formula & symmetry & system & measured & theory & result \\
\hline
HgBaGeSe$_{4}$ & No. 40 & - & - & perturbation theory (r2SCAN) & electronic contribution to the dielectric constant as entered in AMSET 6.3 \\
bixbyite scandia & - & temperature: 300 & thermal conductivity = 16.5 W/(m K) (295 K) & DFT-PBEsol & κ$_{L}$ in the highest-conductivity direction (BTE, PBEsol, 300 K) 13.19 W/m·K; average κ$_{L}$ at room temperature without isotope scattering (PBEsol, phonon BTE) 13.22 W/m·K; proportion of heat-carrying phonon scattering caused by 4-phonon interactions at room temperature (Peierls-Boltzmann equation, DFT-PBEsol) 2.0 %; phonon mean free path at 50% cumulative lattice thermal conductivity at room temperature (BTE, PBEsol) 71.4 nm; PBEsol lattice thermal conductivity κ$_{a}$ at room temperature from the Peierls–Boltzmann equation 13.19 W/m·K; lattice thermal conductivity along the b axis at room temperature from the Boltzmann transport equation with PBEsol 13.19 W/m·K \\
HfRaSe$_{3}$ & No. 62 & - & - & r2SCAN+rVV10 & compression modulus 39 GPa \\
Ru$_{2}$TiO$_{6}$ & No. 136 & - & - & DFT (r2SCAN) & mean atomic volume 10.6 Å³ per atom \\
MgCu$_{2}$O$_{3}$ & No. 59 & - & - & r2SCAN+U+rVV10 & net magnetic moment μ 0.00 μB per atom \\
Ru$_{7}$LiN & No. 36 & - & - & DFT (r2SCAN) & mean atomic volume 12.6 Å³ per atom \\
NaC$_{6}$ & No. 187 & - & - & DFT (r2SCAN) & shear modulus μ 78 GPa; modulus of elasticity 189 GPa \\
PdF2-type cobalt fluoride & - & temperature: 300 & - & Boltzmann equation in r2SCAN & mean phonon Γ/ω (r2SCAN, 300 K) 3.2 %; relative coherence contribution to the lattice thermal conductivity at room temperature (BTE, r2SCAN) 9.75 % \\
InTi$_{2}$C & No. 194 & - & density = 6.2 g/cm³ (theoretical density from lattice parameters) & DFT (r2SCAN) & calculated density 6.15 g/cm3; signed distance to the hull of all other phases (positive above) -43 meV atom⁻¹; cohesive energy E$_{c}$ 5.63 eV/atom; density of states at the Fermi energy 0.28 per eV per atom \\
La2CuThO6 & P4/mmm & temperature: 300 & - & DFT (r2SCAN) & r2SCAN BTE 4ph share of heat-carrying phonon scattering at room temperature 4.6 %; phonon mean free path at which the normalized cumulative κ$_{L}$ reaches 0.5 (BTE with r2SCAN, T = 300 K) 18.0 nm \\
BaCoTeO6 & P312 & - & - & r2SCAN+U & net magnetic moment μ 0.00 μB per atom \\
TiCuTlCs$_{2}$Te$_{4}$ & No. 19 & - & - & hybrid DFT (HSE06) & computed VBM–CBM gap 2.19 eV \\